formula	space group	measured	theory	computed Eg^dir [eV]
BiSeI	Pnma, No. 62	BiSeI (Pnma): smallest direct gap 1.39 eV (film, room-temperature photoluminescence peak)	HSE06	2.13